DFT results

Within Stillinger-Weber (force field), CdHg5S4Te2 [P3m1] (uniaxially strained by +1% along [11-20]) (remark: without LO-TO splitting) is found to have a highest optical phonon frequency at Γ of 355 cm-1.
Within MACE-MPA-0 (machine-learned potential), BaPb3O4 [I4mm] (remark: without LO-TO splitting) is found to have a highest optical phonon frequency at Γ of 450 cm-1.
Within HISS, Ti2Sn [I4/mmm] (remark: without LO-TO splitting) is found to have a highest optical phonon frequency at Γ of 294 cm-1.
KRb3Cl4F4 [Amm2] ([001], [100] shear strain component = +3.6%) was studied in MACE-MPA-0 (machine-learned potential) (remark: without LO-TO splitting), where its highest optical phonon frequency at Γ equals 387 cm-1.
MgCu2GeTe4 [I-42m] ((001) plane strained biaxially by +4.5%, remaining dimensions unchanged) was studied in MACE-MPA-0 (machine-learned potential) (remark: without LO-TO splitting), where its highest optical phonon frequency at Γ equals 200 cm-1.
HgZn3S2Se2 [Pm] was studied in PBEsol (remark: without LO-TO splitting), where its highest optical phonon frequency at Γ equals 319 cm-1.
HfAs2O6F2 [P-3m1] was studied in SevenNet-l3i5+D3(BJ) (machine-learned potential) (remark: without LO-TO splitting), where its highest optical phonon frequency at Γ equals 997 cm-1.
Within r2SCAN, Ga4Al2N4SbP [Cm] (remark: without LO-TO splitting) is found to have a highest optical phonon frequency at Γ of 663 cm-1.
wurtzite BP [P6_3mc] was studied in WC (remark: without LO-TO splitting), where its highest optical phonon frequency at Γ equals 818 cm-1. Experiment gives BP (zinc blende, F-43m) a highest zone-centre phonon of 794 cm⁻¹ (300 K, Raman scattering).
Within PET-MAD-S 1.6 (machine-learned potential), AuBeAs [P63mc] (remark: without LO-TO splitting) is found to have a highest optical phonon frequency at Γ of 494 cm-1.
Within PET-OMAD-S (machine-learned potential), BaMgAsBr [P4/nmm] (remark: without LO-TO splitting) is found to have a highest optical phonon frequency at Γ of 267 cm-1.
Within PBEsol, In2PSb [R3m] (remark: without LO-TO splitting) is found to have a highest optical phonon frequency at Γ of 293 cm-1.
Within PBEsol, Ge3CO8 [C2] (remark: without LO-TO splitting) is found to have a highest optical phonon frequency at Γ of 1046 cm-1.
In5Al3Sb8 [Cm] was studied in HSE06 (remark: without LO-TO splitting), where its highest optical phonon frequency at Γ equals 313 cm-1.
Within HSE06, L12 TaRh3 ([110], [001] shear strain component = +4.5%) (remark: without LO-TO splitting) is found to have a highest optical phonon frequency at Γ of 266 cm-1.
AlB4N5 [Imm2] (biaxially strained by +1% in the (001) plane) was studied in r2SCAN (remark: without LO-TO splitting), where its highest optical phonon frequency at Γ equals 1151 cm-1.
PtPdSe4 [P21/c] (+1.5% biaxial strain in the (001) plane) was studied in r²SCAN+rVV10 (remark: without LO-TO splitting), where its highest optical phonon frequency at Γ equals 259 cm-1.
Within r2SCAN, CaSnSe2 [R-3m] (remark: without LO-TO splitting) is found to have a highest optical phonon frequency at Γ of 205 cm-1.
pyrochlore Lu2Sn2O7 was studied in r²SCAN+D3(BJ)-ATM (remark: without LO-TO splitting), where its highest optical phonon frequency at Γ equals 769 cm-1.
Within PBEsol, Si4GeC3 [P-43m] ((001) plane strained biaxially by +1.6%, remaining dimensions unchanged) (remark: without LO-TO splitting) is found to have a highest optical phonon frequency at Γ of 630 cm-1.
Within HSE12s, Sc2ZrN3 [Immm] (ε = -1.5% along [010], all other strain components zero) (remark: without LO-TO splitting) is found to have a highest optical phonon frequency at Γ of 575 cm-1.
Within r2SCAN, ScAlN2 [R3m] (at a pressure of 12 GPa) (remark: without LO-TO splitting) is found to have a highest optical phonon frequency at Γ of 766 cm-1.
Within PBEsol, Mg3Zn2SeTe4 [R3m] (remark: without LO-TO splitting) is found to have a highest optical phonon frequency at Γ of 312 cm-1.
MgCdZnS3 [Cm] was studied in PBEsol (remark: without LO-TO splitting), where its highest optical phonon frequency at Γ equals 349 cm-1.
Within MACE-MPA-0 (machine-learned potential), ScRh2NiB [P4/mmm] (biaxially strained by +1.5% in the (110) plane) (remark: without LO-TO splitting) is found to have a highest optical phonon frequency at Γ of 525 cm-1.
SiSn [P3m1] was studied in LDA (remark: without LO-TO splitting), where its highest optical phonon frequency at Γ equals 351 cm-1.
scheelite-type CaMoO4 (ε = +2% along [001], all other strain components zero) was studied in r2SCAN (remark: without LO-TO splitting), where its highest optical phonon frequency at Γ equals 891 cm-1. In the lab, unstrained CaMoO4 (I41/a) shows a highest zone-centre phonon of 879 cm⁻¹ (spontaneous Raman).
SnGe [P3m1] (at a pressure of 3 GPa) was studied in PET-OMat-S (machine-learned potential) (remark: without LO-TO splitting), where its highest optical phonon frequency at Γ equals 240 cm-1.
Within WC, Na3As [Pm-3m] (remark: without LO-TO splitting) is found to have a highest optical phonon frequency at Γ of 251 cm-1.
CsLuS2 [R-3m] was studied in SevenNet-0+D3(BJ) (machine-learned potential) (remark: without LO-TO splitting), where its highest optical phonon frequency at Γ equals 270 cm-1.
Within PBEsol, TaNb3Mo3Al [R3] (remark: without LO-TO splitting) is found to have a highest optical phonon frequency at Γ of 314 cm-1.
Within r2SCAN, Pb4SSe3 [P4/mmm] (remark: without LO-TO splitting) is found to have a highest optical phonon frequency at Γ of 175 cm-1.